Simulation summary

1. Ti5PdSb2 (space group I4/mcm): DFT-PBEsol DOS within ~0.4 eV of EF 1.206 states/eV per atom, modulus of rigidity (Hill average) 40.72 GPa, Hill-averaged Young's modulus 111.0 GPa, stiffness matrix element C11 244.7 GPa, stiffness matrix element C12 101.8 GPa, stiffness matrix element C13 74.39 GPa
2. V₂Sn₂S₅Se₃ (space group Pm, No. 6), arsenic substitutional on selenium (As_Se) (site 2 of 3), 1 in 6: DFT-r2SCAN (remark: doubtful: the cells may differ in a second way, such as a distortion that only some of them made, so their differences needn't come from the stated change) DOS within ~0.4 eV of EF 0.337 states/eV per atom, spin polarisation in the vicinity of the Fermi level 62.01 %
3. Sr₄RuFe₃O₁₂ (space group P4/mmm, No. 123), neutral interstitial oxygen (Oᵢ), 40-atom cell: optPBE-vdW (remark: doubtful: the cells may be in different spin or electronic states, so their differences needn't come from the stated change) DOS within ~0.4 eV of EF 0.358 states/eV per atom, spin polarisation in the vicinity of the Fermi level -12.78 %, total magnetization of the cell 18.83 μ_B
4. Zr₅Ge₂Sb (space group Fmmm, No. 69), neutral interstitial zirconium (Zrᵢ), 32-atom cell: BEEF-vdW DOS within ~0.4 eV of EF 0.766 states/eV per atom
5. indium monotelluride (InTe) (space group Fm3̄m, No. 225), antimony substitutional on indium (SbIn), 12.5% Sb: DFT-PBEsol (remark: doubtful: the k-mesh, or the interpolation on it, may be too coarse) DOS within ~0.4 eV of EF 0.452 states/eV per atom
6. Hf₂TaS₄Se₂ (space group P1̄, No. 2), antimony substitutional on selenium (SbSe), 1 in 8: DFT-r2SCAN DOS within ~0.4 eV of EF 0.256 states/eV per atom
7. Au₈CdCu₅Zn₂ (space group Cm, No. 8), far pair: DFT-PBEsol DOS within ~0.4 eV of EF 0.288 states/eV per atom
8. TiVSi₄ (space group C2/m, No. 12), neutral titanium vacancy defect (Va_Ti), 36-atom cell: mBEEF DOS within ~0.4 eV of EF 0.351 states/eV per atom
9. Zr₂V₃W (space group R3̄m, No. 166), neutral zirconium vacancy defect (Va_Zr), 24-atom cell: BEEF-vdW DOS within ~0.4 eV of EF 1.442 states/eV per atom
10. Au8Cu (space group I4/mmm): MVS DOS within ~0.4 eV of EF 0.263 states/eV per atom
11. SnGe₁₁ (space group Pm, No. 6), antimony substitutional on germanium (SbGe) (site 1 of 11), 1 in 44: optB86b-vdW (remark: doubtful) DOS within ~0.4 eV of EF 0.109 states/eV per atom
12. Ti₂Nb₆GaB₇ (space group Cm, No. 8), far pair: r²SCAN-L DOS within ~0.4 eV of EF 0.309 states/eV per atom
13. vanadium aluminum carbide MAX phase, lithium substitutional on aluminum (Li_Al), 1 in 8: DFT-PBEsol DOS within ~0.4 eV of EF 0.558 states/eV per atom
14. TiNiCuZn (space group F4̄3m, No. 216), cadmium substitutional on copper (CdCu), 1 in 8: DFT-r2SCAN DOS within ~0.4 eV of EF 0.666 states/eV per atom
15. B2 YbZn (space group Pm-3m): OFR2 DOS within ~0.4 eV of EF 0.549 states/eV per atom
16. TiAuAl₂ (space group P4/mmm, No. 123): DFT-HSE06 DOS within ~0.4 eV of EF 0.367 states/eV per atom, modulus of rigidity (Hill average) 73.10 GPa, Hill-averaged Young's modulus 186.0 GPa, stiffness matrix element C11 226.2 GPa, stiffness matrix element C12 102.4 GPa, stiffness matrix element C13 88.94 GPa
17. RuCu₃Zn₄ (space group P4/mmm, No. 123), neutral ruthenium antisite on the zinc site (RuZn), 32-atom cell: OFR2 DOS within ~0.4 eV of EF 0.421 states/eV per atom
18. LaYSbBi (space group R3m): DFT-PBEsol DOS within ~0.4 eV of EF 0.200 states/eV per atom, modulus of rigidity (Hill average) 31.74 GPa, Hill-averaged Young's modulus 80.67 GPa, stiffness matrix element C11 99.57 GPa, stiffness matrix element C12 30.83 GPa, stiffness matrix element C13 46.06 GPa
19. Li₃Ag₂Cu (space group Amm2, No. 38): DFT-r2SCAN DOS within ~0.4 eV of EF 0.293 states/eV per atom
20. Ca₂Cu₃ZnGe₄ (space group P4̄m2, No. 115), neutral copper antisite on the germanium site (CuGe) (site 2 of 3), 30-atom cell: BEEF-vdW DOS within ~0.4 eV of EF 0.336 states/eV per atom
21. TaPdCu4 (space group F-43m): DFT-HSE06 (remark: doubtful: the average over energy may be far from the value at the Fermi level itself, and can even change the other way) DOS within ~0.4 eV of EF 0.366 states/eV per atom
22. YScPt (space group P31m), Zr substituting for Y, 1 in 9: OFR2 DOS within ~0.4 eV of EF 0.942 states/eV per atom
23. MnCoGe (space group P63/mmc): rVV10 DOS within ~0.4 eV of EF 0.815 states/eV per atom, spin polarisation in the vicinity of the Fermi level -13.14 %, largest atomic spin magnetic moment 2.301 μ_B [measured: ordered moment = 2.4 μB (hexagonal Ni2In-type, for Mn, NMR)]
24. FeIr₆Pt (space group P4/mmm, No. 123), neutral iron vacancy defect (VFe), 32-atom cell: DFT-r2SCAN DOS within ~0.4 eV of EF 1.098 states/eV per atom, spin polarisation in the vicinity of the Fermi level 10.25 %, largest atomic spin magnetic moment 3.210 μ_B
25. Si₂GeSn (space group Pmm2, No. 25), neutral tin antisite on the silicon site (SnSi) (site 2 of 4), 32-atom cell: HSE12s DOS within ~0.4 eV of EF 0.059 states/eV per atom
26. Y₇CoIrTe₂ (space group Cm, No. 8): DFT-PBEsol DOS within ~0.4 eV of EF 0.861 states/eV per atom, Y₇Co₂Te₂–Y₇Ir₂Te₂ mixing energy (Imm2 endmembers as reference) 2.134 meV/atom
27. Ti3Pt5 (space group P4/mmm), neutral Pt vacancy (next to 5 Pt and 5 Ti), 32-atom cell: DFT-r2SCAN DOS within ~0.4 eV of EF 0.579 states/eV per atom
28. VFePt2 (space group P4/mmm), neutral V-on-Fe antisite, 32-atom cell: DFT-PBEsol (remark: doubtful) DOS within ~0.4 eV of EF 0.872 states/eV per atom, spin polarisation in the vicinity of the Fermi level -46.99 %, total magnetization of the cell 8.889 μ_B, largest atomic spin magnetic moment 2.510 μ_B
29. Ta4BP (space group I422): DFT (LDA) DOS within ~0.4 eV of EF 0.487 states/eV per atom
30. Fe₂Al₃Si (space group Fd3̄m, No. 227), copper substitutional on aluminum (CuAl), 1 in 12: DFT-r2SCAN DOS within ~0.4 eV of EF 0.532 states/eV per atom
31. Ta₅NbRh₂ (space group P4̄m2, No. 115), tungsten substitutional on niobium (WNb), 1 in 4: r²SCAN+SOC DOS within ~0.4 eV of EF 0.672 states/eV per atom
32. TaMoS₃Se (space group P3̄m1, No. 164), neutral sulfur vacancy defect (VS) (site 1 of 3), 36-atom cell: r²SCAN+SOC DOS within ~0.4 eV of EF 0.393 states/eV per atom